Computed values

r²SCAN run on Nd₂AuZnSi₂ (P-6m2), at 2 GPa finished: atomic volume = 22.0 A^3/atom
r²SCAN+rVV10 run on defect chalcopyrite manganese gallium sulfide, under biaxial strain of +1.5% in the (001) plane finished: atomic volume = 21.7 A^3/atom [expt.: unstrained MnGa2S4 (C2/c): volume 20.77 Å³/atom (diffraction)]
HISS run on half-Heusler MgAuSn finished: atomic volume = 22.2 A^3/atom [expt.: volume 21.95 Å³/atom (diffraction)]
r²SCAN+rVV10 run on NiSe₂ (nickel diselenide) (P-3m1), under biaxial strain of -2.4% in the (0001) plane finished: atomic volume = 17.8 A^3/atom [expt.: unstrained NiSe2 (Pa-3): volume 17.65 Å³/atom (diffraction)]
PBEsol+D3 run on CsKPbF₆ (P3m1) finished: atomic volume = 17.8 A^3/atom
rev-vdW-DF2 run on K₆O₂S (P-31m), at 6 GPa finished: atomic volume = 22.7 A^3/atom
DFT-LDA run on MgHgZn3Te5 (R3m) finished: atomic volume = 29.7 A^3/atom
PET-OMat-S (machine-learned potential) run on ScBiSe (P4/nmm) finished: atomic volume = 25.8 A^3/atom
optB88-vdW run on HfPt₂S₂Se₄ (Cm) finished: atomic volume = 22.3 A^3/atom
r²SCAN0+SOC run on Ag2CdSiSeTe3 (Cm) finished: atomic volume = 29.8 A^3/atom
GGA-PBEsol run on InAlB₂N₄ (Pm) finished: atomic volume = 9.0 A^3/atom
r²SCAN run on Al₂BPAs₂ (P3m1), under biaxial strain of -1% in the (0001) plane finished: atomic volume = 18.8 A^3/atom